Crystal & Space group & System & Theory & Remark & Highest zone-center phonon [cm⁻¹] & experimental value \\
\hline
BaNi$_{2}$Cd & R$\bar{3}$m & at the lattice parameters of BaRh$_{2}$Cd & hybrid DFT (HSE06) & without LO-TO splitting & 161 & - \\
MoRu$_{3}$Si$_{4}$ & R3 & - & hybrid DFT (HSE06) & without LO-TO splitting & 448 & - \\
In$_{3}$GaAs$_{3}$Sb & Pm & -0.75% uniaxial deformation along [001] & DFT (PBEsol) & without LO-TO splitting & 224 & - \\
chalcopyrite AgInTe$_{2}$ & - & - & HISS & without LO-TO splitting & 172 & highest zone-centre phonon = 168 cm⁻¹ (far-infrared reflectivity) \\
BaCa$_{4}$O$_{5}$ & C2/m & - & PET-OMAD-S (machine-learned potential) & without LO-TO splitting & 477 & - \\
Rb$_{3}$Na$_{2}$I$_{5}$ & Immm & - & SevenNet-l3i5+D3(BJ) (machine-learned potential) & without LO-TO splitting & 167 & - \\
Zn$_{2}$Al & I4/mmm & - & SevenNet-0 (machine-learned potential) & doubtful: it relaxed to a cell whose proportions differ from the given one's by over 8%; without LO-TO splitting & 214 & - \\
LaYOs2Ge2Si4 & Amm2 & - & DFT (r2SCAN) & without LO-TO splitting & 453 & - \\
CsAuMnTe$_{2}$ & Cmme & at the lattice parameters of CsAuHgTe$_{2}$ & MACE-MPA-0 (machine-learned potential) & without LO-TO splitting & 201 & - \\
Sc2Pd2CuAu & Amm2 & - & DFT (PBEsol) & without LO-TO splitting & 252 & - \\
V$_{2}$Pd$_{8}$NiRu & C2/m & +2.4% [010] uniaxial strain, lateral dimensions fixed & DFT (r2SCAN) & without LO-TO splitting & 233 & - \\
alpha-quartz SiO2 & P3221 & - & DFT (r2SCAN) & without LO-TO splitting & 1163 & highest zone-centre phonon = 1157 cm⁻¹ (1.5 K, infrared reflectivity fit) \\
Ga$_{2}$Sb$_{2}$TeS$_{3}$Se$_{2}$ & P1 & at the lattice parameters of Ga$_{2}$Al$_{2}$TeS$_{3}$Se$_{2}$ & DFT (r2SCAN) & without LO-TO splitting & 366 & - \\
chalcopyrite ZnSiN$_{2}$ & - & - & PET-MAD-S 1.6+D3(BJ) (machine-learned potential) & without LO-TO splitting & 887 & - \\
WMo$_{2}$Se$_{2}$Te$_{4}$ & P3m1 & - & r2SCAN+rVV10 & without LO-TO splitting & 296 & - \\
FrAu$_{2}$CuSe$_{2}$ & C2/m & +1% uniaxial deformation along [010] & DFT (r2SCAN) & without LO-TO splitting & 301 & - \\
cubic perovskite LiTaO$_{3}$ & - & - & SOGGA & without LO-TO splitting & 616 & - \\
In$_{4}$GaP$_{2}$Sb$_{3}$ & R3m & - & DFT (r2SCAN) & without LO-TO splitting & 311 & - \\
chalcopyrite CdSiAs2 & I-42d & +1% biaxial strain in the (100) plane & DFT (r2SCAN) & without LO-TO splitting & 380 & - \\
Mo3As & Pm-3n & - & DFT (PBEsol) & without LO-TO splitting & 288 & - \\
BaEu$_{4}$Y & P4/mmm & - & DFT (r2SCAN) & doubtful: it relaxed to a cell whose proportions differ from the given one's by over 8%; without LO-TO splitting & 106 & - \\
NiS2 & P-3m1 & on the lattice of NiSe2 & rVV10 & without LO-TO splitting & 294 & unstrained NiS2 (Pa-3): highest zone-centre phonon = 490 cm⁻¹ (Raman) \\
SrAuGe$_{3}$ & I4mm & - & PET-OMAD-S (machine-learned potential) & without LO-TO splitting & 216 & - \\
YGa$_{2}$AlAs$_{4}$ & I$\bar{4}$2m & - & hybrid DFT (HSE06) & without LO-TO splitting & 340 & - \\